First-principles data

anatase titanium(IV) oxide, (110) slab, 6.6-Å-thick slab by DFT-PBEsol -> E_vac − E_CBM 4.23 eV [experiment: TiO2 (anatase, I41/amd): electron affinity 4.1 eV (conduction band minimum relative to vacuum)]
ordered In0.5Ga0.5Se (P6_3mc), 2D sheet, thickness 1 layer by PBE+D3(BJ) (remark: doubtful) -> E_vac − E_CBM 4.24 eV
CuPt-ordered In0.5Ga0.5Sb, (11-20) slab, 11.2-Å-thick slab by DFT (LDA) -> E_vac − E_CBM 4.19 eV
TiGeO4 (Cmmm), (010) surface, 9.6 Å film by DFT-PBE -> E_vac − E_CBM 6.62 eV
cubic gallium mononitride, (110) slab, 6.4-Å-thick slab by PBE0@PBE -> E_vac − E_CBM 3.68 eV [experiment: GaN (wurtzite, P63mc): electron affinity 4.1 eV (298 K)]
TiNbO4 (P-421m), (100) surface, 9.4 Å film by DFT (LDA) -> E_vac − E_CBM 4.80 eV
chalcopyrite cadmium germanium diarsenide (I-42d), (110) slab, 4.2-Å-thick slab by DFT (LDA) -> E_vac − E_CBM 4.62 eV
zinc-blende Si0.5Ge0.5, (110) slab, d_slab = 7.8 Å, hydrogen termination by DFT-PBEsol -> E_vac − E_CBM 3.41 eV
LiSi2N3 (Cmc21), (110) surface, 9.2 Å film by DFT-PBEsol -> E_vac − E_CBM 1.92 eV
Cd2As3I (C2/c), (001) surface, 7.8 Å film by revPBE -> E_vac − E_CBM 4.23 eV
BP (boron monophosphide), (110) slab, thickness: approx. 10 Å by HSE06@PBE -> E_vac − E_CBM 4.77 eV
cinnabar-type HgSe (P3121), (10-10) surface, 6.1 Å film by DFT (LDA) -> E_vac − E_CBM 4.83 eV
Rb2SiF6 (rubidium fluosilicate) (Fm-3m), (110) slab, 6.1-Å-thick slab by optB88-vdW -> E_vac − E_CBM 1.05 eV
ordered Si0.5Ge0.25Sn0.25 (P3m1), (11-20) slab, d_slab = 8.1 Å, hydrogen termination by DFT (LDA) -> E_vac − E_CBM 3.33 eV
AlN (aluminium nitride) (F-43m), (110) slab, 6.2-Å-thick slab by RPBE -> E_vac − E_CBM 3.13 eV [experiment: AlN (phase not stated): electron affinity 1.9 eV (clean surface, approximate)]
orthorhombic GeS (Pnma), sheet, 4 layers by rev-vdW-DF2 -> E_vac − E_CBM 3.80 eV [experiment: GeS (Pnma): electron affinity 4.11 eV (photoemission ionisation energy minus band gap)]
WS2 (tungsten(IV) sulfide), 2D sheet by SCAN -> E_vac − E_CBM 4.00 eV
PbBrI (R3m), 2D sheet, 2-layer by DFT (LDA) (remark: doubtful) -> E_vac − E_CBM 3.90 eV
monoclinic lithium zirconium oxide, (010) slab, 13.6-Å-thick slab by BLYP -> E_vac − E_CBM 2.17 eV
InP (indium monophosphide), (110) slab, ≈8 Å thick, P → Sb substitution at the outermost P sites by DFT (r2SCAN) -> E_vac − E_CBM 3.67 eV
r-BN (R3m), sheet, 3 layers by rev-vdW-DF2 (remark: doubtful) -> E_vac − E_CBM 1.57 eV [experiment: BN (cubic, F-43m): electron affinity -0.3 eV]
Al2AsSb (P3m1), (11-20) surface, 12.5 Å film by hybrid DFT (HSE06) -> E_vac − E_CBM 3.68 eV
Mg2OsH6 (Fm-3m), (111) surface, 11.5 Å film by SCAN -> E_vac − E_CBM 1.60 eV
P-aurous bromide, 2D sheet, 3-layer by PBE+D3(BJ) -> E_vac − E_CBM 3.75 eV